Task: estimate the HSE06 hybrid DFT result for Li2CaI4 [C2/m].
Answer: volume 37.4 Å³ per atom

Q: What does r2SCAN+SOC give for Zr$_2$Hf$_4$SeS [Amm2]?
A: The volume is 19.6 Å³ per atom.

Task: estimate the PET-OMat-S (machine-learned potential) result for YCr$_2$O$_6$ [P$\bar{3}$1m].
Answer: volume 11.8 Å³ per atom

Task: estimate the TPSS result for TiRhAs [F$\bar{4}$3m].
Answer: volume 16.8 Å³ per atom
In experiments on TiRhAs (Pnma), the volume is 14.88 Å³/atom (diffraction).

Task: estimate the DFT (PBEsol) result for Pt$_3$Cu$_2$ [C2/m].
Answer: volume 13.8 Å³ per atom

Task: estimate the DFT (PBEsol) result for In$_2$SnBr$_2$I$_2$ [C2/m].
Answer: volume 35.8 Å³ per atom

Q: What does r2SCAN meta-GGA give for V$_9$Mo [C2/m]?
A: The volume is 13.5 Å³ per atom.

Task: estimate the PET-OMAD-S (machine-learned potential) result for Zr3Ga5 [Cmcm].
Answer: volume 17.4 Å³ per atom

Q: What does DFT (PBEsol) give for BaSr [I41/amd]?
A: The volume is 54.5 Å³ per atom.

Task: estimate the DFT (PBEsol) result for RuBi$_2$ [Pnnm].
Answer: volume 23.5 Å³ per atom

Q: What does SevenNet-l3i5 (machine-learned potential) give for barium samarium copper oxide (Ba2SmCu3O6) [P4/mmm, No. 123]?
A: The volume is 15.5 Å³ per atom.

Task: estimate the rev-vdW-DF2 result for LaLu$_3$O$_4$Bi$_4$S$_8$ [I4mm].
Answer: volume 21.5 Å³ per atom